the learned potential PET-MAD, at its own relaxed structure and not DFT's predicts that the cesium lithium fluoride CsLiF2 (space group Ima2) has a MLIP-relaxed volume of 20.13 Å^3/atom, a MLIP formation energy of -2.890 eV per atom and an energy above competing phases from a machine-learned potential of 124 meV/atom. As measured, CsLiF2 (C2/c) has a volume of 17.88 Å³/atom (diffraction).
the learned potential PET-MAD, at its own relaxed structure and not DFT's predicts that Mg3Ru4Ge4 (space group I-43m) has a MLIP-relaxed volume of 18.55 Å^3/atom, a MLIP formation energy of -0.150 eV per atom and an energy above competing phases from a machine-learned potential of 119 meV/atom.
the learned potential PET-MAD, at its own relaxed structure and not DFT's predicts that Li2Ir2BC (space group P6_3/mmc) has a MLIP-relaxed volume of 10.67 Å^3/atom, a MLIP formation energy of -0.236 eV per atom and an energy above competing phases from a machine-learned potential of 142 meV/atom.